DFT results

DFT-PBEsol gives LiAlC (space group P6₃/mmc) a volume of 11.7 Å³/atom. PET-OMAD-S (machine-learned potential) gives MgGeO3 (space group Pbca) (-1.5% biaxial strain in the (001) plane) a volume of 11.1 Å³/atom. Measurements on unstrained MgGeO3 (C2/c) find a volume of 10.88 Å³/atom (293 K, diffraction). DFT (r2SCAN) predicts that MgNiSn2O6 (space group R3) (no spin) has a volume of 11.2 Å³/atom. DFT (r2SCAN) predicts that Ga2SnTe (space group I-42d) (+3% uniaxial strain along [100]) has a volume of 30.3 Å³/atom. DFT (r2SCAN) predicts that Cu₃ZnAl₂ (space group Immm) has a volume of 12.7 Å³/atom. AM05 gives Fe₆GeO₈ (space group Fm3̄m) (at 6 gigapascals) a volume of 11.3 Å³/atom. MACE-MPA-0 (machine-learned potential) predicts that RuCuZn₂ (space group P4/mmm) has a volume of 13.4 Å³/atom. SevenNet-l3i5+D3(BJ) (machine-learned potential) predicts that CaSn₂ZnO₄ (space group Imm2) has a volume of 17.0 Å³/atom.